DFT results

triclinic HfZr2MoC4 (P-1), substitutional F on the C site (next to 2 Hf, 1 Mo and 3 Zr), 1 in 16 by PET-MAD-S 1.6 (machine-learned potential) => substitution energy -3.5 eV
trigonal YSc2Ag3S6 (P31m) by r²SCAN => transverse speed of sound in a polycrystal 2.242 km/s, elastic Debye temperature 269.5 K
V4CuTe8 (F-43m) by PET-OMat-S (machine-learned potential) => shear modulus (Hill average) 27.25 GPa, Young's modulus (Hill average) 67.75 GPa, elastic constant C11 82.29 GPa, elastic constant C12 24.87 GPa, elastic constant C44 26.31 GPa, Poisson's ratio (Hill average) 0.243
rhombohedral NaCd4As3 (R-3m), substitutional Bi on the Cd site (4-fold site), 1 in 16 by r2SCAN+D3(BJ) => substitution energy 1.5 eV
ZrTiO4 (Pmma) by DD-RSH-CAM => computed band gap 4.4 eV; vs measured: ZrTiO4 (alloy, Pbcn): band gap 3.65 eV (diffuse reflectance at room temperature)
tetragonal SrAgAl6 (P4/mmm), neutral Sr vacancy, 32-atom cell by rSCAN => density of states within about 0.4 eV of the Fermi level 0.272 states/eV per atom
tetragonal NaLiTe (P4/nmm) by PET-OMAD-S (machine-learned potential) (remark: without LO-TO splitting) => highest zone-center phonon frequency 354 cm-1
monoclinic Mg2CuInSe4 (Cm), substitutional Zn on the In site, 1 in 6 by GGA-PBEsol => substitution energy 0.1 eV
tetragonal K2CdSnS4 (I-42m) by SCAN (remark: doubtful: it includes the strain energy of another functional's geometry) => formation energy -1.0 eV/atom
rhombohedral ordered Ba0.5Sr0.5Cl2 (R-3m) by GGA-PBEsol => static dielectric constant 8
tetragonal Ta2Se (P4/nmm), substitutional Au on the Ta site (14-fold site), 1 in 16 by r2SCAN+D3(BJ) => lattice constant a 3.349 Å, lattice constant c 10.03 Å, mean distance from the doped site to its 14 nearest neighbours 3.038 Å, change in volume per atom 0.351 %
hexagonal SrZn5 (P6/mmm), substitutional Al on the Zn site (6-fold site), 1 in 30 by r²SCAN => lattice constant a 5.484 Å, lattice constant c 4.206 Å, mean distance from the doped site to its 6 nearest neighbours 2.647 Å, change in volume per atom 0.293 %
lithium azide (LiN3), (010) surface plane, 6.6 Å film by GGA-PBEsol => surface energy 0.2 J/m2
tetragonal HfTiTaPd(110) (P4mm), 11.4 Å film by r²SCAN => work function 4.1 eV
hexagonal triiron aluminide(10-10) (P6_3/mmc), 8.8 Å film by MGGAC => density of states within about 0.2 eV of the Fermi level 0.550 states/eV per atom, spin polarisation near the Fermi level -44.27 %, largest spin moment on one atom 2.916 μB
rhombohedral InGa2P3 (R3), neutral antisite P on the Ga sublattice (site 1 of 2), 24-atom cell by DD-RSH-CAM (remark: doubtful) => computed widest gap near the Fermi level 0.655 eV, computed gap between filled and empty levels 0.655 eV